First-principles data

According to OFR2, the (110) surface plane of TiRhCoZn in F-43m (d_slab = 10.4 Å) has a density of states within about 0.2 eV of the Fermi level of 0.615 states/eV per atom.

At the DFT (r2SCAN) level, the neutral Si vacancy (V_Si) in CaZnSi in P63/mmc (24-atom supercell) shows a density of states within about 0.4 eV of the Fermi level of 0.343 states/eV per atom.

According to SevenNet-l3i5 (machine-learned potential), neutral N at an interstitial site (N_i) in Ta3Ni in Pm-3n (Ni-rich limit, 32-atom supercell) has a defect formation energy of -0.19 eV.

At the DFT (r2SCAN) level, La2Fe2In in P4/mbm shows a density of states within about 0.4 eV of the Fermi level of 0.756 states/eV per atom, a spin polarisation near the Fermi level of -14.54 % and a largest spin moment on one atom of 2.642 μB.

At the DFT (r2SCAN) level, K5H3F2 in C2/m (remark: doubtful) shows a hole mass (harmonic mean over directions) of 1.966 m_e.

At the DFT (r2SCAN) level, the (100) surface of Pb4SnTe5 in I4/mmm (4.5 Å film) shows a mean distance to the nearest neighbour of 3.022 Å, a distance between the film's outermost nuclei of 2.478 Å and a shortest distance between two atoms of 2.981 Å.

According to BEEF-vdW, Au replacing Pt (Au_Pt) (next to 8 Cr and 4 Pt) in Cr5Pt3 in Cmmm (substituted fraction x = 1/12) has a density of states within about 0.4 eV of the Fermi level of 1.362 states/eV per atom, a spin polarisation near the Fermi level of 3.09 %, a net spin moment of the cell of 2.395 μB and a largest spin moment on one atom of 0.161 μB.

At the r2SCAN-L level, CaIrGa3 in I4mm shows a calculated band gap of 0.00 eV.

According to hybrid DFT (HSE06), Ru substituting for Ir in IrPt2 in P-3m1 (1 in 9) has a density of states within about 0.4 eV of the Fermi level of 1.008 states/eV per atom.

At the DFT (PBEsol) level, N replacing O (N_O) in Na2TlPO4 in I-42m (substituted fraction x = 1/16) shows a substitution energy of 4.91 eV.

At the DFT (r2SCAN) level, TaIr2RuSi2 in I4mm (remark: doubtful: the average over energy may be far from the value at the Fermi level itself, and can even change the other way) shows a density of states within about 0.4 eV of the Fermi level of 0.252 states/eV per atom.

According to r2SCAN+SOC, Cd substituting for Al (next to 6 Al, 2 Mo, 2 Rh and 2 W) in WMoRhAl5 in P4/mmm (1 in 20) (remark: doubtful: it includes the strain energy of another functional's geometry) has a substitution energy of 1.60 eV.

At the DFT (r2SCAN) level, the (110) surface plane of BaAu2Al3 in C2/m (d_slab = 12.5 Å) shows a mean distance to the nearest neighbour of 2.683 Å, a distance between the film's outermost nuclei of 11.89 Å and a shortest distance between two atoms of 2.470 Å.

According to DFT (r2SCAN), Pt4NiAl5 in Cmmm has a lattice constant a of 4.230 Å, a lattice constant b of 21.16 Å, a lattice constant c of 3.112 Å, a density of 11.61 g/cm³, a mean distance to the nearest neighbour of 2.582 Å and a mean distance from Al to its 14 nearest neighbours of 2.801 Å.

According to OFR2, Pd4CuIn3 in P4/mmm has a density of states within about 0.4 eV of the Fermi level of 0.348 states/eV per atom.

Experimentally, TiO2 (P42/mnm) has a C44 of 123.9 GPa (rutile, single crystal), a Poisson's ratio of 0.28 (296 K, purity 99.6%, sample density 4.01 g/cm3), a longitudinal speed of sound of 9.2 km/s (rutile, polycrystal), a transverse speed of sound of 5.04 km/s (rutile) and a Debye temperature of 726 K (rutile). According to DFT (r2SCAN), rutile titanium(IV) oxide in P42/mnm has an elastic constant C44 of 128.0 GPa, a Poisson's ratio (Hill average) of 0.282, a longitudinal speed of sound in a polycrystal of 9.634 km/s, a transverse speed of sound in a polycrystal of 5.307 km/s and an elastic Debye temperature of 806.7 K.

At the DFT (r2SCAN) level, Ag replacing Al (Ag_Al) (site 1 of 2) in rhombohedral tetraaluminium tricarbide in R-3m (substituted fraction x = 1/16) (remark: doubtful: the moment doesn't fit the electron count, so bands are partly filled on this k-mesh) shows a net spin moment of the cell of 0.625 μB and a largest spin moment on one atom of 0.112 μB.

According to optB88-vdW, the neutral Ta vacancy (V_Ta) in K3ScTa2O9 in P-3m1 (30-atom supercell) has a density of states within about 0.4 eV of the Fermi level of 0.545 states/eV per atom.

In the lab, ZrGe2 (Cmcm) shows a volume of 17.78 Å³/atom (diffraction). According to DFT (PBEsol), zirconium digermanide in P21/m has a volume of 17.8 Å³ per atom.

According to DFT (r2SCAN), TaCoGe in P-43m has a calculated band gap of 0.00 eV.

At the DFT (r2SCAN) level, F replacing O (F_O) (next to 1 B and 1 P) in stillwellite-type barium borophosphate (substituted fraction x = 1/15) shows a net spin moment of the cell of 1 μB and a largest spin moment on one atom of 0.320 μB.

At the DFT (PBEsol) level, the (100) surface plane of Ir8Pt in I4/mmm (d_slab = 4.1 Å) shows a work function of 4.97 eV.

According to r2SCAN+D3(BJ), a free-standing 2D crystal of MoVSe4 in Pm (2 monolayers) has a mean distance to the nearest neighbour of 2.486 Å, a height between the outermost atoms of 9.581 Å and a mean spacing of the layers of 6.317 Å.

According to DFT (r2SCAN), the (110) surface of MgIrCoAl in F-43m (12.6 Å film) has a net moment of 0.24 μB per atom.

According to DFT (PBEsol), Ca2ZrSnPN3 in Pm has an energy of formation of -0.87 eV per atom.

According to DFT (r2SCAN), In replacing Mg (In_Mg) (site 3 of 3) in Mg3Cd2Zn3S8 in Pm (substituted fraction x = 1/6) has a substitution energy of 3.16 eV.

According to DFT (PBEsol), C replacing N (C_N) (site 3 of 4) in ordered In0.5Ga0.5N in Pc (substituted fraction x = 1/16) has a substitution energy of 3.28 eV.

At the SevenNet-0 (machine-learned potential) level, Zr2Nb2CN3 in R3m shows a bulk modulus of 272 GPa.

At the hybrid DFT (HSE06) level, CrB-type NdPt shows a calculated band gap of 0.00 eV.

According to DFT (PBEsol), Ce4Cu4O4TeS3 in I4mm has a calculated band gap of 0.00 eV.

According to HSE12s, the neutral As vacancy (V_As) (8-fold site) in Ti2SiAs3 in P-4m2 (48-atom supercell) has a density of states within about 0.4 eV of the Fermi level of 0.286 states/eV per atom.

At the optB88-vdW level, the neutral Mg vacancy (V_Mg) (14-fold site) in Mg2Pd in I41/amd (48-atom supercell) shows a density of states within about 0.4 eV of the Fermi level of 0.369 states/eV per atom.